Calculated properties

Ge8Si5C3 [Cm], P substituting for Si (site 1 of 5), 1 in 15 / r²SCAN / electronic DOS in a window of about ±0.4 eV centered on the Fermi energy: 0.145 states/eV per atom
ordered MgAs0.5Sb1.5 [#36] / LDA / V/N: 31.7 Å³ per atom
(10-10) Al3CuIr2Ru2 surface [#166], 6.1 Å thick layer / r²SCAN / surface energy per unit area: 2.75 J/m²
Ge2Bi2S5 [P-3m1] / LDA (VWN) / electron effective mass m*: 0.21 m_e
Ge2LaPtRh, (100)-cut slab, ca. 8 Å thick, in the ordered crystal's own setting / optB88-vdW / calculated band gap: 0.00 eV
Co3Ni [I4/mmm] / r²SCAN (remark: without LO-TO splitting) / top zone-centre optical mode: 265 cm-1
BaIn2S2Se2 [#66] / HSE06 / calculated largest gap near EF: 3.011 eV / calculated occupied-unoccupied gap: 3.011 eV
BaO9Si3Sr2 [#160] / SevenNet-l3i5+D3(BJ) (machine-learned potential) / arithmetic mean of the Voigt and Reuss shear moduli: 87.74 GPa / Young's modulus E in the Hill approximation: 216.0 GPa / highest zone-center phonon frequency of the computed cell: 844.8 cm-1 / ΔE_mix vs. R-3m BaSiO3 and R-3m SrSiO3: 13.26 meV per atom / isotropic Poisson ratio (VRH): 0.231 / polycrystalline longitudinal sound velocity: 6.815 km/s
(100) AgBr4ClPb2 surface [#12], 5.9 Å thick layer / r²SCAN / ionization energy: 6.11 eV
TaNb3Pd8 [Immm] / r²SCAN / ρ: 11.43 g/cm3 / avg. NN distance rNN: 2.742 Å / a-axis length: 4.758 Å / cell parameter along the b axis: 8.418 Å / lattice parameter c: 9.512 Å / average distance between Ta and its 10 nearest neighbours: 2.760 Å
AlGaSSeTe [#1] / B3LYP / calculated band gap: 3.25 eV
N7Ti4Zr3 [#166] / PBEsol / elastic stiffness coefficient c33: 479.1 GPa / elastic stiffness coefficient c44: 209.4 GPa / isotropic Poisson ratio (VRH): 0.238
orthorhombic PtSi [Pnma], Cu substituting for Pt, 25% Cu / HSE06 / electronic DOS in a window of about ±0.4 eV centered on the Fermi energy: 0.227 states/eV per atom
yavapaiite-type GeO8P2Sr [#12], substitutional Ga on the Ge site, substituted fraction x = 1/4 / HSE06 / calculated largest gap near EF: 6.338 eV / calculated occupied-unoccupied gap: 0.000 eV
Ti3MoCu2 [P4/mmm] / r²SCAN / elastic stiffness coefficient c33: 169.0 GPa / elastic stiffness coefficient c44: 42.98 GPa / isotropic Poisson ratio (VRH): 0.371 / polycrystalline longitudinal sound velocity: 5.448 km/s / transverse wave speed cT in a polycrystalline solid: 2.464 km/s / Debye temperature from elastic constants: 336.9 K
(001) F2O3Sr4 surface [#12], 15.3 Å thick layer / EV93 / calculated band gap: 2.70 eV
(11-20) C2GaMn4Zn surface [#187], 4.3 Å thick layer / r²SCAN / magnetic moment per atom: 1.48 μ_B/atom
(010) Cu2NiTi surface [#11], 5.6 Å thick layer / r²SCAN / surface energy per unit area: 2.02 J/m²
CuNiS3Sb [#19] / LDA (remark: doubtful: it includes the strain energy of another functional's geometry) / enthalpy of formation: -0.38 eV/atom
(100) Ge2NpPd2 surface [#139], 4.1 Å thick layer / LDA / electronic DOS in a window of about ±0.2 eV centered on the Fermi energy: 2.409 states/eV per atom / DOS spin polarization near EF: 73.86 %
Al2CuIr [#67], substitutional Si on the Al site (12-fold site), substituted fraction x = 1/24 / HSE06 / substitution energy E_sub: 1.12 eV
BiGaPt5 [#123] / N12 / electronic DOS in a window of about ±0.4 eV centered on the Fermi energy: 0.431 states/eV per atom
(100) Co2N2Sr surface [#140], 9.0 Å thick layer / PBEsol / surface energy per unit area: 2.22 J/m²
AsLuPd [#157], substitutional Au on the Pd site, substituted fraction x = 1/9 / MACE-MPA-0 (machine-learned potential) / substitution energy E_sub: 1.02 eV
Al2Cr, (001)-cut slab, ~12 Å thick, outermost Al replaced by In / HSE06 / calculated band gap: 0.00 eV
Ga2TeSe2 [P1] / HSE06 / ρ: 5.085 g/cm3 / avg. NN distance rNN: 2.432 Å / a-axis length: 6.906 Å / cell parameter along the b axis: 6.941 Å / lattice parameter c: 6.943 Å / average distance between Se and its 2 nearest neighbours: 2.414 Å
Ag3Al3Cu [#107] / HSE06 / electronic DOS in a window of about ±0.4 eV centered on the Fermi energy: 0.228 states/eV per atom
Hf3N4 [#62] / PBEsol / V/N: 11.9 Å³ per atom; vs expt.: Hf3N4 (I-43d): volume = 10.75 Å³/atom (diffraction)
Zr8C3N4 [C2/m], neutral N interstitial, 30-atom cell, from the pure elements / r2SCAN-L (remark: doubtful: it includes the strain energy of another functional's geometry) / formation energy: -3.65 eV
Y6As2PTe3 [P-1], neutral Y vacancy (next to 2 As, 1 P and 3 Te), 36-atom cell / r2SCAN+D3(BJ) / electronic DOS in a window of about ±0.4 eV centered on the Fermi energy: 0.304 states/eV per atom
Cu2Sb2Se5 [#12], atomically thin sheet, 2 layers thick / vdW-DF2 / electronic DOS in a window of about ±0.2 eV centered on the Fermi energy: 0.682 states/eV per atom
Fe2Ni5Pt [#55] / EAM (force field) / arithmetic mean of the Voigt and Reuss shear moduli: 64.48 GPa / Young's modulus E in the Hill approximation: 172.4 GPa / highest zone-center phonon frequency of the computed cell: 303.4 cm-1 / isotropic Poisson ratio (VRH): 0.337 / polycrystalline longitudinal sound velocity: 4.872 km/s / transverse wave speed cT in a polycrystalline solid: 2.414 km/s